Computed values

Measurements on O2Zr (P21/c) find a volume of 11.73 Å³/atom (298 K, diffraction). When rutile-type O2Zr is calculated with r²SCAN+rVV10, the volume is 12.8 Å³/atom.
We ran r²SCAN+rVV10 on the lithium calcium phosphide LiCaP (space group P63/mmc, #194) and found that its volume is 19.1 Å³/atom.
When ClSbSe (space group P21/m, #11) is calculated with r²SCAN+D4, the volume is 30.6 Å³/atom.
When the rubidium bismuth molybdenum oxide RbBiMo2O8 (space group Pccm, #49) is calculated with r²SCAN+rVV10, the volume is 15.5 Å³/atom.
When Ba4LaSbTe4 (space group I4/mmm, #139) is calculated with r²SCAN+rVV10, the volume is 41.2 Å³/atom.
When ilmenite-type ZnTiO3 (space group R-3) is calculated with vdW-DF3-opt2, the volume is 10.4 Å³/atom.
We ran PBEsol on AsAuTe4 (space group P2/m, #10) and found that its volume is 26.1 Å³/atom.
When Cs2CrSnBr6 (space group P4/mmm) is calculated with r²SCAN+rVV10, the volume is 34.0 Å³/atom.
When the sodium yttrium silver selenide NaY2AgSe4 (space group P2/m, #10) is calculated with r²SCAN+rVV10, the volume is 24.4 Å³/atom.
We ran r²SCAN+rVV10 on CaBi2Br2 (space group P-3m1) and found that its volume is 35.9 Å³/atom.
When the barium rhodium nitride Ba3RhN3 (space group P63/m, #176) is calculated with r²SCAN+rVV10, the volume is 22.2 Å³/atom.
We ran r2SCAN on Ti2W4Tc (space group Amm2) and found that its volume is 15.6 Å³/atom.
When Sc2Sn7 intermetallic (space group Immm, #71) is calculated with r2SCAN, the volume is 25.2 Å³/atom.
When NaAgIn4Bi intermetallic (space group P4/mmm, #123) is calculated with r²SCAN+rVV10, the volume is 25.6 Å³/atom.
We ran r2SCAN on TlPbBi (space group P-6m2) and found that its volume is 31.9 Å³/atom.
When Th3TlN (space group Pm-3m) is calculated with r2SCAN, the volume is 25.1 Å³/atom.